First-principles data

Calculations on Au4Ag5In (#12) with r2SCAN+D3(BJ)-ATM yield an atomic volume of 17.6 Å³ per atom.

Calculations on Pt4Cu3 (#139) with r2SCAN meta-GGA yield an atomic volume of 13.7 Å³ per atom.

With DFT (PBEsol), we obtain for ScTi3 (#59) an atomic volume of 18.1 Å³ per atom.

Calculations on Ag3Cu (#166) with MACE-MPA-0 (machine-learned potential) yield an atomic volume of 16.6 Å³ per atom.

With PET-OMat-S (machine-learned potential), we obtain for Zr6IrSb2 (#189) an atomic volume of 22.0 Å³ per atom.

As measured, Nb2O5 (C2/c) has a volume of 11.91 Å³/atom (diffraction). With r2SCAN+D3(BJ), we obtain for Nb2O5 (niobia) (#11) an atomic volume of 12.4 Å³ per atom.

With PET-OMAD-S (machine-learned potential), we obtain for PtAsN (#198) an atomic volume of 13.2 Å³ per atom.

Calculations on Ag2Cu4BiAsSe8 (#38) with r2SCAN meta-GGA yield an atomic volume of 23.9 Å³ per atom.

With DFT (PBEsol), we obtain for Zr5Mo (#123) an atomic volume of 20.9 Å³ per atom.

With SOGGA, we obtain for ScPd8 (C2/m) an atomic volume of 14.7 Å³ per atom.

With SOGGA, we obtain for Ba2UMnO6 (#225) an atomic volume of 14.5 Å³ per atom.

With HSE06 hybrid DFT, we obtain for In2NbVO8 (#82) an atomic volume of 11.2 Å³ per atom.